crystal & symmetry & case & method & remark & result & experiment \\
\hline
wurtzite zinc telluride & - & uniaxial [11-20] strain of +2% & DFT-LDA & - & calculated bandgap energy 1.3 eV & ZnTe (P63mc): band gap = 2.3 eV (nanostructure, micro-photoluminescence of single nanowires at room temperature) \\
intermetallic VCo & No. 221 & uniaxial [111] strain of -1.5% & HSE06 hybrid DFT & - & mean density of states in a window of roughly ±0.2 eV centred on E_F 0.257 states/eV per atom; degree of spin polarisation around E_F 58.98 %; largest on-site spin moment 1.796 μB & - \\
intermetallic Ta3Ni4 & No. 139 & - & BEEF-vdW & - & heat of formation -0.3 eV per atom & - \\
Pr2Fe2O3Se2 & No. 139 & biaxially strained by +1.5% in the (001) plane & r2SCAN meta-GGA & - & mean density of states in a window of roughly ±0.2 eV centred on E_F 0.399 states/eV per atom; degree of spin polarisation around E_F -16.17 %; largest on-site spin moment 3.530 μB; strain-induced change in total energy 4.328 meV atom⁻¹; average of the two in-plane principal stresses (tension taken as positive) 2.826 GPa & - \\
ScPt5Sb & P4/mmm & at 1.5 GPa & optB88-vdW & - & mean density of states in a window of roughly ±0.2 eV centred on E_F 0.173 states/eV per atom & - \\
intermetallic Ti6Nb3FeRu2 & No. 65 & - & HISS & - & calculated bandgap energy 0.0 eV & - \\
Ba2HfOS3 & Immm & -1% biaxial strain in the (001) plane & r2SCAN meta-GGA & - & calculated bandgap energy 2.0 eV & - \\
intermetallic CrCo2Ni9 & No. 123 & - & HSE06 hybrid DFT & doubtful: it includes the strain energy of another functional's geometry & heat of formation 0.0 eV per atom & - \\